According to HSE06, cubic Br$_6$K$_2$Te has a calculated band gap of 2.37 eV. When Br6K2Te (P21/c) is measured, the optical gap is 2.17 eV (optical).
At the G0W0 with spin-orbit coupling level, BaBiCaO$_6$Sb [P222] shows a calculated band gap of 3.31 eV.